DFT results

Au₂ZnSiSe₂S₂ in C2; DFT (r2SCAN) (remark: doubtful: this method may have relaxed the cell to another structure than the given one); volume 22.8 Å³/atom
MgZnSe₂ in R-3m; DFT (r2SCAN); volume 19.6 Å³/atom
B₃N₂P in I-4m2; PET-MAD-S 1.6 (machine-learned potential); volume 7.6 Å³/atom
CaPbSSe in R3m; DFT (PBEsol); volume 25.7 Å³/atom
LuSc₃S₃O₄ in Amm2; DFT (r2SCAN); volume 14.6 Å³/atom
V3Mn in Cmmm; DFT (r2SCAN); volume 12.4 Å³/atom
MgZnGe₂As₄ in I-4; DFT (r2SCAN); volume 23.6 Å³/atom
rock salt GaTe in Fm-3m; AM05; volume 24.3 Å³/atom; vs expt.: GaTe (C2/m): volume 29.94 Å³/atom (diffraction)
perovskite KZnF₃ in Pm-3m; PET-MAD-S 1.6 (machine-learned potential); volume 13.2 Å³/atom; vs expt.: volume 13.29 Å³/atom (diffraction)
MnP-type WP, under biaxial strain of +3% in the (001) plane; DFT (r2SCAN); volume 15.1 Å³/atom; vs expt.: unstrained WP (Pnma): volume 14.39 Å³/atom (diffraction)
MgHgS₂ in I4₁/amd; DFT (r2SCAN); volume 19.7 Å³/atom
Tl₂Se₃ in C2/c; PET-MAD-S 1.6 (machine-learned potential); volume 28.6 Å³/atom
WC-type ZrTe; DFT (r2SCAN); volume 24.3 Å³/atom; vs expt.: volume 23.68 Å³/atom (diffraction)
La₂MgZnN in P4/mmm, at 3 gigapascals; SevenNet-l3i5 (machine-learned potential); volume 21.8 Å³/atom
PtAu₃ in C2/m; SevenNet-l3i5 (machine-learned potential); volume 17.4 Å³/atom
Ba4O3F2 in C2/m; PBEsol+D3; volume 22.3 Å³/atom
Nb₂Zn in P4/nmm; DFT (r2SCAN); volume 17.0 Å³/atom
Cu₂InAlSe₄ in I-4; WC; volume 23.0 Å³/atom
Ni₄LiSb in C2/m; DFT (PBEsol); volume 11.9 Å³/atom
CsNa₂BN₂ in I4/mmm; DFT-LDA; volume 15.6 Å³/atom
BaZn3Al in I4mm; r²SCAN+rVV10; volume 22.0 Å³/atom
AuCuGa₂Te₃Se in Cm; DFT (PBEsol); volume 26.7 Å³/atom
InAlPAs in Pmm2; PET-MAD-S 1.6 (machine-learned potential); volume 24.2 Å³/atom
CaMgS₂ in Cmcm; PET-OMat-S (machine-learned potential); volume 22.6 Å³/atom